DFT results

According to BEEF-vdW, Mn4PdPt3 (I4/mmm) has a highest magnetic moment on any atom of 3.89 μB, a saturation magnetization of 0.00 T, an unsigned degree of spin polarisation at E_F of 0.00 % and a lowest energy among non-FM spin configurations, referenced to FM of -224 meV per magnetic atom.
Experimentally, NaNiO2 (monoclinic Jahn-Teller distorted layered structure, C2/m) has an ordered moment of 1 μB (powder, for Ni, neutron diffraction). According to DFT-HSE06, sodium nickel dioxide (NaNiO2) (Pna2_1, #33) has a highest magnetic moment on any atom of 1.94 μB, a saturation magnetization of 0.00 T and a lowest energy among non-FM spin configurations, referenced to FM of -126.9 meV per magnetic atom.
At the DFT-r2SCAN level, Co2Ni6Cu2H5 (Cmmm, #65) (remark: the magnetic order is undecided) shows a highest magnetic moment on any atom of 1.93 μB, a saturation magnetization of 0.00 T, an unsigned degree of spin polarisation at E_F of 0.00 % and a lowest energy among non-FM spin configurations, referenced to FM of -1 meV per magnetic atom.
Experiment gives Fe2Co (phase not stated) a saturation magnetisation of 2.43 T (298 K, saturation induction, approximate composition). At the DFT-r2SCAN level, Fe2Co (P-3m1, #164) shows a highest magnetic moment on any atom of 2.84 μB, a saturation magnetization of 2.48 T, an unsigned degree of spin polarisation at E_F of 26 % and a lowest energy among non-FM spin configurations, referenced to FM of 270 meV per magnetic atom.
According to DFT-r2SCAN, Sc6Si (P6_3/mmc, #194) has a highest magnetic moment on any atom of 0.51 μB, a saturation magnetization of 0.34 T, an unsigned degree of spin polarisation at E_F of 28 % and a lowest energy among non-FM spin configurations, referenced to FM of 9 meV per magnetic atom.
According to DFT-r2SCAN, Fe6Pd (Cmmm) has a highest magnetic moment on any atom of 3.13 μB, a saturation magnetization of 2.31 T, an unsigned degree of spin polarisation at E_F of 42 % and a lowest energy among non-FM spin configurations, referenced to FM of 64 meV per magnetic atom.
At the DFT-r2SCAN level, NiPt5In2 (I4/mmm) shows a highest magnetic moment on any atom of 0.85 μB, a saturation magnetization of 0.12 T, an unsigned degree of spin polarisation at E_F of 35 % and a lowest energy among non-FM spin configurations, referenced to FM of 21 meV per magnetic atom.
According to DFT-r2SCAN, CrGe2O6 (Fdd2) (remark: the magnetic order is undecided) has a highest magnetic moment on any atom of 1.73 μB, a saturation magnetization of 0.28 T and a lowest energy among non-FM spin configurations, referenced to FM of 0.0 meV per magnetic atom.
According to DFT-r2SCAN, Mg3Fe13V8O32 (C2/m, #12) has a highest magnetic moment on any atom of 3.57 μB and a lowest energy among non-FM spin configurations, referenced to FM of -224 meV per magnetic atom.
At the r2SCAN+U level, Mn2TiO6 (Pnc2, #30) shows a highest magnetic moment on any atom of 2.56 μB, a saturation magnetization of 0.00 T and a lowest energy among non-FM spin configurations, referenced to FM of -7 meV per magnetic atom.
According to r2SCAN+rVV10, Ni2MoSe5 (P-6m2, #187) (remark: the magnetic order is undecided) has a highest magnetic moment on any atom of 0.39 μB, a saturation magnetization of 0.07 T, an unsigned degree of spin polarisation at E_F of 0.00 % and a lowest energy among non-FM spin configurations, referenced to FM of 0.0 meV per magnetic atom.
According to DFT-r2SCAN, NbV3Mn6 (P4/mmm, #123) has a highest magnetic moment on any atom of 3.32 μB, a saturation magnetization of 0.00 T and an unsigned degree of spin polarisation at E_F of 0.00 %.